Task: estimate the r2SCAN result for Cu2TaNbO6 in R3.
Answer: theoretical lowest direct bandgap 0.659 eV

Q: What does GW (G0W0 from PBE) give for ZrSSe in P3m1 (+2.4% uniaxial strain along [11-20])?
A: The theoretical lowest direct bandgap is 1.803 eV.

Q: What does HSE06@PBE give for Na2Zn2O3 in P4_32_12 (+2% biaxial strain in the (100) plane)?
A: The theoretical lowest direct bandgap is 2.899 eV.

Q: What does HSE06@PBE give for GaAlAs2 in P3m1?
A: The theoretical lowest direct bandgap is 1.284 eV.

Task: estimate the optB88-vdW result for AlB7Sb8 in Pmm2.
Answer: theoretical lowest direct bandgap 0.276 eV

Task: estimate the PBE result for Ge2As2Te5 in P-3m1 (at 0.5 GPa).
Answer: theoretical lowest direct bandgap 0.335 eV

Task: estimate the r2SCAN result for a 2D slab of LaYGeI2 (-0.75% biaxial strain in its plane).
Answer: theoretical lowest direct bandgap 0.724 eV

Q: What does HSEsol give for Al2AsBi in R3m?
A: The theoretical lowest direct bandgap is 0.261 eV.

Task: estimate the HSE06@PBE result for α-germanium monosulfide (-2% uniaxial strain along [001]).
Answer: theoretical lowest direct bandgap 1.738 eV
As measured, unstrained GeS (Pnma) has a smallest direct gap of 1.6 eV (single crystal, room-temperature absorption).

Task: estimate the LDA result for HfSSe in C2/m (at 1.5 GPa) (remark: doubtful: the gap is so narrow that the bands may be crossed or inverted).
Answer: theoretical lowest direct bandgap 0.088 eV

Q: What does PBE give for MgCdS2 in P4/mmm?
A: The theoretical lowest direct bandgap is 1.537 eV.

Q: What does PBE give for ZrSi2N4 in R3m?
A: The theoretical lowest direct bandgap is 2.227 eV.

Task: estimate the PBE result for AgInBr2 in P-3m1 (+3% biaxial strain in the (0001) plane).
Answer: theoretical lowest direct bandgap 1.559 eV

Task: estimate the PBEsol result for HfZr2TiO8 in Cm (-1.2% uniaxial strain along [100]).
Answer: theoretical lowest direct bandgap 3.050 eV

Task: estimate the HSE06@PBE result for MgSnO2 in P4/nmm.
Answer: theoretical lowest direct bandgap 2.782 eV

Task: estimate the HSE06@PBE result for silica in C222_1 (+3% uniaxial strain along [001], other dimensions held).
Answer: theoretical lowest direct bandgap 7.442 eV
As measured, unstrained SiO2 (P42/mnm) has an optical gap of 8.75 eV (single crystal, 290 K, optical absorption threshold).

Q: What does PBEsol give for HfZr3O8 in P-4m2 (-1% uniaxial strain along [110])?
A: The theoretical lowest direct bandgap is 4.103 eV.

Task: estimate the HSE06@PBE result for M'-yttrium tantalate in P2/c.
Answer: theoretical lowest direct bandgap 6.407 eV
As measured, YTaO4 (C2/c) has an optical gap of 5.0 eV (single crystal, absorption edge from Tauc plots of polarized transmittance).

Q: What does mBJ give for Ag3AsSe3 in R3c (+0.75% biaxial strain in the (0001) plane)?
A: The theoretical lowest direct bandgap is 1.272 eV.

Task: estimate the GW (G0W0 from PBE) result for alpha-cesium tin bromide (+1.2% biaxial strain in the (111) plane).
Answer: theoretical lowest direct bandgap 0.815 eV

Task: estimate the LDA result for GeSc4Te7 in P-3m1.
Answer: theoretical lowest direct bandgap 0.971 eV

Q: What does PBE give for PbHgSTe in R3m?
A: The theoretical lowest direct bandgap is 0.480 eV.

Task: estimate the HSEsol result for a 2D slab of Sn4S5Se3 (-1% uniaxial strain in its plane, at right angles to a shortest lattice vector).
Answer: theoretical lowest direct bandgap 1.664 eV

Q: What does HSE06 give for In2GaAlP4 in P3m1?
A: The theoretical lowest direct bandgap is 1.474 eV.